{"formula": "RhYLa₂O₆", "sg": "P4/mcc, #124", "xc": "DFT (r2SCAN)", "heat of formation [eV per atom]": -2.92}
{"formula": "NiBi₂SrSe₅", "sg": "P2₁/m, #11", "xc": "DFT (r2SCAN)", "heat of formation [eV per atom]": -0.78}
{"formula": "AlTaFe₂", "sg": "P3m1, #156", "xc": "DFT (r2SCAN)", "heat of formation [eV per atom]": -0.23}
{"formula": "AlZr₂Sb₂", "sg": "P2₁, #4", "xc": "r²SCAN+rVV10", "heat of formation [eV per atom]": -0.55}
{"formula": "Sn₂NbTi", "sg": "Pmm2, #25", "xc": "DFT (r2SCAN)", "heat of formation [eV per atom]": -0.23}
{"formula": "HfNi4As4", "sg": "Pm", "xc": "r²SCAN+rVV10", "heat of formation [eV per atom]": -0.46}
{"formula": "PdCo₂Te₂", "sg": "I4/mmm, #139", "xc": "DFT (r2SCAN)", "heat of formation [eV per atom]": 0.20}
{"formula": "CuZnV2O6", "sg": "P1", "xc": "r²SCAN+U", "heat of formation [eV per atom]": -1.98}
{"formula": "MoNb₃", "sg": "Fm3̄m, #225", "xc": "DFT (r2SCAN)", "heat of formation [eV per atom]": -0.05}
{"formula": "TaIrSn", "sg": "F-43m", "xc": "DFT (r2SCAN)", "heat of formation [eV per atom]": -0.62}
{"formula": "Mg3WP4", "sg": "C2/c", "xc": "r²SCAN+rVV10", "heat of formation [eV per atom]": -0.37}
{"formula": "TiGaN₂", "sg": "P6₃/mmc, #194", "xc": "DFT (r2SCAN)", "heat of formation [eV per atom]": -1.07}
{"formula": "Sc2GaVN2", "sg": "P63/mmc", "xc": "DFT (r2SCAN)", "heat of formation [eV per atom]": -1.36}
{"formula": "Fe₃O₃(OH)₃·H₂O", "sg": "P2₁2₁2₁, #19", "xc": "r²SCAN+U+rVV10", "heat of formation [eV per atom]": -1.40}
{"formula": "Be₁₁CN₆", "sg": "R3, #146", "xc": "DFT (r2SCAN)", "heat of formation [eV per atom]": -1.01}
{"formula": "AuAgF₂", "sg": "R3̄m, #166", "xc": "r²SCAN+rVV10", "heat of formation [eV per atom]": -0.93}
{"formula": "Co₂BPSe₆", "sg": "P1̄, #2", "xc": "r²SCAN+rVV10", "heat of formation [eV per atom]": -0.34}
{"formula": "Mn₂V₃C₂", "sg": "I4/mmm, #139", "xc": "DFT (r2SCAN)", "heat of formation [eV per atom]": -0.41}
{"formula": "CrGa₂O₅", "sg": "P2/m, #10", "xc": "r²SCAN+U+rVV10", "heat of formation [eV per atom]": -2.11}
{"formula": "Bi4Te5", "sg": "R3m", "observed": "Bi4Te5 (P-3m1): formation enthalpy -149.2 kJ/mol, or -0.1718 eV/atom (powder, 298 K, EMF of concentration cells)", "xc": "r²SCAN+rVV10", "heat of formation [eV per atom]": -0.24}
{"formula": "NiY₂SiO₆", "sg": "P1̄, #2", "xc": "r²SCAN+U", "heat of formation [eV per atom]": -3.16}
{"formula": "FeBSe₃", "sg": "Pnnm, #58", "xc": "r²SCAN+rVV10", "heat of formation [eV per atom]": -0.14}
{"formula": "Ta4CuC", "sg": "P213", "xc": "DFT (r2SCAN)", "heat of formation [eV per atom]": -0.17}
{"formula": "Ti₃PdO₈", "sg": "Pmmm, #47", "xc": "hybrid DFT (HSE06)", "heat of formation [eV per atom]": -2.43}